Computed values

| formula | symmetry | case | functional | remark | result | measured |
|---|---|---|---|---|---|---|
| delafossite AlCuO₂ | R3̄m, #166 | ε_[0001] = +1%, uniaxial | HSE06 hybrid DFT | doubtful: two programs disagree under PBEsol | direction-averaged hole mass m_h (harmonic mean) 3.022 m_e | unstrained AlCuO2 (delafossite 3R, R-3m): hole mass = 0.6 m_e (single crystal, in the basal plane, 300 K, ARPES) |
| BaAu2VSe4 | I222 | no spin | HSE06 hybrid DFT | - | electronic density of states near the Fermi level (within about 0.4 eV) 0.294 states/eV per atom | - |
| Ga₄AlNP₄ | R3m, #160 | in the AlGa₄NAs₄ lattice | r2SCAN+SOC | - | calculated E_g 0.28 eV | - |
| PtTiO₄ | P2/m, #10 | - | MS-B86bl | - | E_form -1.64 eV per atom | - |
| Au5LaS4 | P-1 | - | evGW0@r2SCAN | - | calculated E_g 1.46 eV | - |
| Co₃V₂ | Cmcm, #63 | - | r2SCAN meta-GGA | - | E_form 0.01 eV per atom | - |
| VMnCo₄S₈ | R3m, #160 | - | r2SCAN meta-GGA | - | electronic density of states near the Fermi level (within about 0.4 eV) 0.471 states/eV per atom; spin polarisation near the Fermi level -37.99 %; highest spin moment of any atom 2.918 Bohr magnetons | - |
| GaCuMn₂ | P4/mmm, #123 | - | r2SCAN meta-GGA | - | electronic density of states near the Fermi level (within about 0.2 eV) 0.460 states/eV per atom; ⟨v_F⟩ 5.644 10⁵ m/s; spin polarisation near the Fermi level -20.87 %; highest spin moment of any atom 3.701 Bohr magnetons | - |
| RuYPO | P4/nmm, #129 | ε_biax = -0.5% in the (001) plane | HSE06 hybrid DFT | - | calculated E_g 0.00 eV | - |
| U2Pt2In | P4/mbm | - | MACE-MPA-0 (machine-learned potential) | not the ground state | cell volume per atom 22.1 Å³ per atom | - |
| LaPt4Si | Cmmm | - | GGA-PBEsol | - | calculated E_g 0.00 eV | - |
| C₂₃H₂₅NO₄ | P1̄, #2 | - | HISS | - | calculated lowest direct band-gap energy E_dir 2.779 eV | - |